{"compound": "cotunnite-type BaCl2", "system": "(001) surface, 14.0 Å thick", "method": "DFT (r2SCAN)", "ionization energy [eV]": 6.97}
{"compound": "cubic SnS2 (tin sulfide)", "space_group": "No. 227", "system": "(001) surface, 10.4 Å thick", "method": "LAK", "ionization energy [eV]": 6.27, "lab value": "SnS2 (2H polytype, hexagonal layered, P-3m1): ionisation energy 6.44 eV (single crystal, (001) face, 300 K, XPS valence band and secondary electron cut-off)"}
{"compound": "orthorhombic NaTaO3", "space_group": "No. 62", "system": "(001) surface, 8.2 Å thick", "method": "DFT (PBEsol)", "ionization energy [eV]": 6.21}
{"compound": "Hf2ZrSeS5", "system": "two-dimensional crystal", "method": "DFT (r2SCAN)", "ionization energy [eV]": 6.49}
{"compound": "3R-MoS2", "space_group": "No. 160", "system": "two-dimensional crystal, 3-layer stack", "method": "DFT (LDA)", "remark": "doubtful", "ionization energy [eV]": 5.36, "lab value": "MoS2 (2H monolayer, P63/mmc): ionisation energy 6.02 eV (monolayer, UPS)"}
{"compound": "InAl2Sb3", "space_group": "P3m1", "system": "(11-20) surface, 9.0 Å film", "method": "HSE06@PBE", "ionization energy [eV]": 5.08}
{"compound": "SnGe", "space_group": "F-43m", "system": "(110) surface, 6.6 Å film, hydrogen-capped", "method": "DFT (LDA)", "ionization energy [eV]": 4.71}
{"compound": "tetragonal KInTe2 (potassium indium telluride)", "space_group": "No. 140", "system": "(101) surface, 5.5 Å thick", "method": "DFT (PBEsol)", "ionization energy [eV]": 4.50}
{"compound": "α-GeTe", "system": "(11-20) surface, 10.6 Å thick", "method": "RPBE", "ionization energy [eV]": 4.83}
{"compound": "orthorhombic HfO2 (hafnium oxide)", "space_group": "No. 29", "system": "(100) surface, 7.8 Å thick", "method": "HSE06@PBE", "ionization energy [eV]": 8.36}
{"compound": "orthorhombic TlGaAlP3 (thallium gallium aluminum phosphide)", "space_group": "No. 44", "system": "(010) surface, 6.0 Å thick", "method": "HSE06@PBE", "ionization energy [eV]": 5.55}
{"compound": "monoclinic Al4As3Sb", "space_group": "No. 8", "system": "(010) surface, 10.3 Å thick", "method": "HSE06@PBE", "ionization energy [eV]": 5.53}
{"compound": "Ca2SrPBi", "system": "(110) film, about 9 Å thick (on the ordered crystal's own axes)", "method": "PBE+D3", "ionization energy [eV]": 3.57}
{"compound": "zinc-blende CdSe", "space_group": "No. 216", "system": "(110) surface, 11.0 Å thick", "method": "DFT (r2SCAN)", "ionization energy [eV]": 5.95, "lab value": "CdSe (wurtzite, P63mc): ionisation energy 6.62 eV ((110) face, photothreshold)"}
{"compound": "trigonal SnGe2 (tin germanide)", "space_group": "No. 164", "system": "(10-11) surface, film thickness: 10.3 Å, termination: H", "method": "DFT (PBEsol)", "ionization energy [eV]": 4.42}
{"compound": "ferroelectric LiTaO3", "space_group": "R3c", "system": "(11-20) surface, 7.7 Å film", "method": "DFT (PBE)", "ionization energy [eV]": 6.89}
{"compound": "rhombohedral Hg3Zn2SeTe4", "space_group": "No. 160", "system": "(11-20) surface, 6.6 Å thick", "method": "DFT (PBEsol)", "ionization energy [eV]": 5.12}
{"compound": "hexagonal InTe (indium telluride)", "space_group": "No. 187", "system": "two-dimensional crystal, 2-layer stack", "method": "optB86b-vdW", "ionization energy [eV]": 5.19}
{"compound": "rhombohedral AlBAsSb", "space_group": "No. 160", "system": "(11-20) surface, 3.9 Å thick", "method": "DFT (PBE)", "ionization energy [eV]": 5.18}
{"compound": "trigonal ZrSSe", "space_group": "No. 156", "system": "two-dimensional crystal, 3-layer stack", "method": "DFT (LDA)", "remark": "doubtful", "ionization energy [eV]": 5.99}
{"compound": "ZnSnSb2", "space_group": "I-42d", "system": "(110) surface, 8.9 Å film", "method": "HSEsol", "ionization energy [eV]": 4.90}
{"compound": "rhombohedral CdZnSeTe", "space_group": "No. 160", "system": "(11-20) surface, 6.4 Å thick", "method": "HSE06@PBE", "ionization energy [eV]": 5.96}
{"compound": "orthorhombic SiGe", "space_group": "No. 51", "system": "(100) surface, film thickness: 4.0 Å, termination: H", "method": "DFT (PBE)", "ionization energy [eV]": 5.05}
{"compound": "tetragonal PbSnO2 (lead tin oxide)", "space_group": "No. 99", "system": "two-dimensional crystal, 1-layer", "method": "HSE06@PBE", "remark": "doubtful", "ionization energy [eV]": 5.00}